Computed values

## LuAlBr4Cl2 (space group C2)
r2SCAN+D3(BJ) results
volume: 28.4 Å³/atom

## Ba3SrGa4Si4 (space group P-6m2)
HISS results
volume: 25.9 Å³/atom

## BeHg4Te5 (space group #82)
mBEEF results
volume: 31.7 Å³/atom

## Co2LaSb2 (space group #69)
DFT-PBEsol results
volume: 19.8 Å³/atom

## CuAuSn (space group I4/mmm), +1% biaxial strain in the (001) plane
PET-OMAD-S (machine-learned potential) results
volume: 17.9 Å³/atom

## CuLa4Zn (space group #123)
DFT-PBEsol results
volume: 26.7 Å³/atom

## Cr5Te (space group #65), at 8 GPa
rMS-RPBEl results
volume: 12.3 Å³/atom

## ZrTi2Te6 (space group P-31m)
rVV10 results
volume: 29.2 Å³/atom

## LaWN3 (space group P21/m)
PET-OMAD-S (machine-learned potential) results
remark: doubtful: it relaxed to a cell whose proportions differ from the given one's by over 8%
volume: 17.6 Å³/atom

## Ba2BO3Cl (space group P-3m1)
HISS+SOC results
volume: 19.8 Å³/atom

## Ag2S4SnZn (space group #7)
DFT-HSE06 results
volume: 23.4 Å³/atom

## AlB2Ru2 (space group #127)
DFT (LDA) results
volume: 10.0 Å³/atom

## Cd4ZnSe2Te3 (space group R3m)
Stillinger-Weber (force field) results
volume: 30.3 Å³/atom

## CsP3Zn4 (space group #123)
MACE-MPA-0 (machine-learned potential) results
volume: 22.2 Å³/atom
observed: volume = 21.56 Å³/atom (200 K, diffraction)

## Bi2Sn2TiZr (space group #99)
DFT-r2SCAN results
volume: 24.1 Å³/atom

## BInSb2 (space group #115), uniaxially strained by +1.6% along [001]
DFT-r2SCAN results
volume: 26.1 Å³/atom

## MgGaPd2 (space group Fm-3m)
DFT-PBEsol results
volume: 14.7 Å³/atom

## AlW5 (space group #65)
EAM (force field) results
volume: 16.3 Å³/atom

## O12Sc5WY (space group #1), -2% (001) biaxial strain
DFT-PBEsol results
volume: 11.3 Å³/atom

## IrRu (space group Pm-3m)
DFT (LDA) results
remark: doubtful
volume: 14.0 Å³/atom

## Au2Ti (space group #139), uniaxially strained by +0.8% along [100]
DFT-PBEsol results
volume: 16.4 Å³/atom
observed: unstrained Au2Ti (I4/mmm): volume = 16.74 Å³/atom (diffraction)

## AlIn2LaZn (space group #119)
PET-MAD-S 1.6 (machine-learned potential) results
volume: 23.2 Å³/atom

## Cu3Ru (space group #187)
mBEEF results
volume: 12.1 Å³/atom

## AuSn (space group #139)
r2SCAN+SOC results
volume: 22.8 Å³/atom
observed: AuSn (P63/mmc): volume = 22.35 Å³/atom (diffraction)